With r2SCAN meta-GGA, we obtain for SrCaPb [Pnma, no. 62] a first-shell Sr bond distance (max.) of 4.006 Å.

Calculations on FePd<sub>4</sub>In<sub>5</sub> [P4/mmm, no. 123] with DFT-LDA (remark: doubtful: it includes the strain energy of another functional's geometry) yield a heat of formation of -0.4 eV per atom.

Calculations on MnS [P42/mnm] with GGA-PBEsol (remark: not the ground state) yield a calculated density of 3.269 g/cm³, a mean nearest-neighbour distance of 2.374 Å, a lattice constant a of 6.658 Å, a lattice parameter c of 3.987 Å and a mean distance d<sub>avg</sub> of the 4 nearest atoms from the Mn site of 2.397 Å. As measured, MnS (Fm-3m) has a density of 4 g/cm³ (green form).

With r2SCAN meta-GGA, we obtain for BaSr3O3 [Imm2] a heat of formation of -2.3 eV per atom.

Calculations on Ca<sub>3</sub>Fe<sub>2</sub>CuO<sub>8</sub> [Pmmm, no. 47] with CHGNet 0.3.0 (machine-learned potential) yield a lowest zone-centre optic mode frequency (negative when imaginary) of -243.5 cm⁻¹.

With TASK, we obtain for C<sub>8</sub>H<sub>18</sub>N<sub>2</sub>Te<sub>4</sub> [C2/m, no. 12] (+0.75% (100) biaxial strain) a calculated energy band gap of 1.3 eV.

With GGA-PBEsol, we obtain for SrNb2Se6 [P-31m] a median optical excitation energy of 1.532 eV.

Calculations on C4H12I4N2 [P-1] (at 9 GPa) with HSE06+D3 yield a calculated minimum direct energy gap of 2.429 eV and a hole effective mass m<sub>h</sub>* harmonically averaged over directions of 1.042 m₀.

With HSE06 hybrid DFT, we obtain for Na5AuCl4 [C2/m] a calculated density of 3.183 g/cm³, a mean nearest-neighbour distance of 2.805 Å, a lattice constant a of 13.56 Å, a lattice parameter b of 4.005 Å, a lattice parameter c of 10.03 Å and a conventional unit cell angle β of 119.6 °.

With AM05, we obtain for NiAuPd<sub>3</sub>Al [P-6m2, no. 187] (with the lattice vectors of NiAuPd<sub>3</sub>In) a calculated energy band gap of 0.0 eV.

Calculations on ordered Cd<sub>0.5</sub>Zn<sub>0.5</sub>SnO<sub>2</sub> [Imm2, no. 44] with r²SCANh yield a calculated energy band gap of 1.5 eV.

With DFT-LDA, we obtain for NaIrS<sub>2</sub> [P-3m1, no. 164] (remark: doubtful) a static dielectric constant of 12.

Calculations on InMoN<sub>2</sub> [R-3m, no. 166] with mBEEF yield a near-Fermi-level density of states (DOS, window half-width ≈ 0.2 eV) of 0.582 states/eV per atom and a mean Fermi speed of 4.144 10⁵ m/s.

Calculations on C16H10HgN4O2 [P-1] (at 3 GPa) with rVV10 yield a hole effective mass m<sub>h</sub>* harmonically averaged over directions of 1.273 m₀.

With GGA-PBEsol, we obtain for CaTiMnP<sub>2</sub> [I-4m2, no. 119] a calculated density of 4.229 g/cm³, a mean nearest-neighbour distance of 2.517 Å, a lattice constant a of 3.860 Å, a lattice parameter c of 10.80 Å and a mean distance d<sub>avg</sub> of the 4 nearest atoms from the Ti site of 2.392 Å.

Calculations on CoPd2CuSn4 [P3m1] with GGA-PBEsol yield a heat of formation of -0.3 eV per atom.

With HSE06 hybrid DFT, we obtain for Sr<sub>2</sub>AuCuP<sub>2</sub> [P-6m2, no. 187] a G<sub>Hill</sub> of 44.67 GPa, a VRH-averaged elastic modulus E of 110.1 GPa, a C<sub>11</sub> of 157.1 GPa, a C<sub>12</sub> of 50.55 GPa, a C<sub>13</sub> of 31.60 GPa and a C<sub>33</sub> of 97.02 GPa.

Calculations on ordered Ga<sub>0.375</sub>Al<sub>0.625</sub>P<sub>0.875</sub>As<sub>0.125</sub> [R3m, no. 160] with MACE-MPA-0 (machine-learned potential) yield a cell volume per atom of 21 Å³/atom.

With r2SCAN meta-GGA, we obtain for Co<sub>2</sub>B [I4/mcm, no. 140] (+1.2% (001) biaxial strain) (remark: doubtful) a cell volume per atom of 9 Å³/atom. In the lab, unstrained Co2B (I4/mcm) shows a volume of 8.85 Å³/atom (diffraction).

Calculations on BiNbO<sub>4</sub> [P2/c, no. 13] with HSE06 hybrid DFT yield a calculated energy band gap of 3.4 eV. As measured, BiNbO4 (phase not stated) has a band gap of 2.6 eV.

With r2SCAN meta-GGA, we obtain for K<sub>2</sub>TeCl<sub>4</sub>Br<sub>2</sub> [I4/mmm, no. 139] a heat of formation of -1.4 eV per atom.

With r2SCAN meta-GGA, we obtain for Au<sub>3</sub>Cd<sub>4</sub> [Immm, no. 71] a calculated energy band gap of 0.0 eV.

Calculations on RuMn<sub>2</sub>Al<sub>3</sub> [P4/mmm, no. 123] with GGA-PBEsol yield a near-Fermi-level density of states (DOS, window half-width ≈ 0.2 eV) of 0.742 states/eV per atom, a DOS spin polarization near E<sub>F</sub> of -62.91 %, a maximum spin magnetic moment on a single atom of 2.060 μ_B, a magneto-crystalline anisotropy energy per atom (positive values indicate an easy axis) of 0.060 meV per atom, a magnetocrystalline anisotropy energy density (positive for an easy axis) of 0.745 MJ/m³ and an orbital magnetic moment μ<sub>L</sub> of the most magnetic species of 0.044 μ_B.

Calculations on ZrSn<sub>3</sub>Te<sub>8</sub> [Cm, no. 8] with r²SCAN+D3(BJ) yield a near-Fermi-level density of states (DOS, window half-width ≈ 0.4 eV) of 0.427 states/eV per atom.

With PBEsol+DMFT, we obtain for CrPt<sub>2</sub>Cd [P4/mmm, no. 123] (uniaxially strained by +1.2% along [110]) a largest long-lived d-shell local moment in the paramagnetic state of 3.504 μ_B and a max. instantaneous d moment of 3.744 μ_B.

Calculations on CuGaSi2O6 [R3] with TASK (remark: doubtful) yield a hole effective mass m<sub>h</sub>* harmonically averaged over directions of 4.970 m₀.

With r2SCAN meta-GGA, we obtain for BaCuZn<sub>2</sub> [Cmcm, no. 63] (uniaxially strained by +1.5% along [100], zero transverse strain) a mean nearest-neighbour distance of 2.680 Å, a distance from zinc to the closest atom in its first coordination shell of 2.519 Å and a first-shell Zn bond distance (max.) of 2.756 Å.

Calculations on ZrPt2S2Se4 [P3m1] with r²SCAN+rVV10 (remark: doubtful: it includes the strain energy of another functional's geometry) yield a heat of formation of -0.9 eV per atom.

With GGA-PBEsol, we obtain for Hf<sub>3</sub>NbCN<sub>3</sub> [Amm2, no. 38] (-1.5% (001) biaxial strain) a cell volume per atom of 11 Å³/atom.

Calculations on VWS3Se [P3m1] with rVV10 yield a near-Fermi-level density of states (DOS, window half-width ≈ 0.4 eV) of 0.275 states/eV per atom, a DOS spin polarization near E<sub>F</sub> of -36.71 %, a G<sub>Hill</sub> of 31.83 GPa, a VRH-averaged elastic modulus E of 79.88 GPa, a C<sub>11</sub> of 187.6 GPa and a C<sub>12</sub> of 47.94 GPa.

Calculations on NiCo<sub>6</sub>Al [P4/mmm, no. 123] with mBEEF yield a total magnetic moment per atom of 1.3 μB per atom.

Calculations on IrCo<sub>6</sub> [R-3m, no. 166] with SevenNet-l3i5 (machine-learned potential) yield a lowest zone-centre optic mode frequency (negative when imaginary) of 51.78 cm⁻¹.